crystal & symmetry & case & theory & remark & result & lab value \\
\hline
MgAg2SiTe4 & I-4 & - & MS2 & - & hole mass (harmonic mean over directions) 0.326 m_e & - \\
PdPt2Te3 & Cmc21 & +2% biaxial strain in the (001) plane, other dimensions held & revPBE & - & density of states within about 0.4 eV of the Fermi level 0.587 states/eV per atom & - \\
nickel monosilicide & Pmmn & - & BLYP & - & density of states within about 0.2 eV of the Fermi level 0.273 states/eV per atom; mean Fermi velocity 6.013 10⁵ m/s & - \\
Y$_2$HfGeO$_7$ & Cm & - & r2SCAN & - & formation energy -3.21 eV/atom & - \\
KLiNb$_2$O$_6$ & R3 & - & SevenNet-0 (machine-learned potential) & without LO-TO splitting & highest zone-center phonon 874 cm-1 & - \\
Ruddlesden-Popper Sr$_2$ZrO$_4$ & I4/mmm & uniaxially strained by +1% along [110] & HSE06@PBE & - & calculated band gap 5.10 eV & - \\
Ti$_2$TaAlC$_2$ & P6$_3$/mmc & biaxial ε$_∥$ = -2.4%, (0001) plane & PBEsol & - & volume 12.3 Å³/atom & - \\
B2 FeCo & Pm-3m & - & PBEsol & - & density of states within about 0.2 eV of the Fermi level 0.622 states/eV per atom; mean Fermi velocity 4.324 10⁵ m/s; spin polarisation near the Fermi level -52.70 %; shear modulus (Hill average) 107.8 GPa; Young's modulus (Hill average) 278.8 GPa; elastic constant C11 311.1 GPa & - \\
WPtTe4 & P-3m1 & - & PET-OMat-S (machine-learned potential) & doubtful: it relaxed to a cell whose proportions differ from the given one's by over 8% & shear modulus (Hill average) 8.49 GPa; Young's modulus (Hill average) 22.29 GPa; elastic constant C11 73.71 GPa; elastic constant C12 36.72 GPa; elastic constant C13 14.39 GPa; elastic constant C33 8.70 GPa & - \\
TiO2 & Fd-3m & +3% biaxial strain in the (001) plane & PBE+U & - & volume 25.8 Å³/atom & unstrained TiO2 (P42/mnm): volume 10.41 Å³/atom (diffraction) \\
SnSiSSe$_3$ & - & atomically thin sheet, biaxial strain ε$_∥$ = +2.4% & PBEsol & doubtful & ionization potential 5.89 eV & - \\
NiCuAl$_2$ & P4/mmm & uniaxially strained by +2% along [001] & PBEsol & - & lowest optical phonon at the zone centre (negative if imaginary) 148.8 cm⁻¹ & - \\
KYCr2O6 & P4/mmm & - & PET-OMat-S (machine-learned potential) & - & shear modulus (Hill average) 60.84 GPa; Young's modulus (Hill average) 161.6 GPa; elastic constant C11 182.6 GPa; elastic constant C12 152.3 GPa; elastic constant C13 108.6 GPa; elastic constant C33 320.3 GPa & - \\
LuScSi$_2$O$_7$ & C2 & - & SevenNet-0 (machine-learned potential) & - & volume 12.2 Å³/atom & - \\
In4Se3S & P3m1 & - & PBE+D3(BJ) & - & hole mass (harmonic mean over directions) 0.158 m_e & - \\
hexagonal tripotassium bismuthide & P6$_3$/mmc & - & PBEsol & - & density 3.070 g/cm³; mean distance to the nearest neighbour 3.569 Å; lattice constant a 6.122 Å; lattice constant c 10.88 Å; mean distance from the Bi site to its 11 nearest neighbours 3.791 Å & density 2.98 g/cm³ (hexagonal, calculated density), a = 6.191, c = 10.955 Å (LT, Na3As type) \\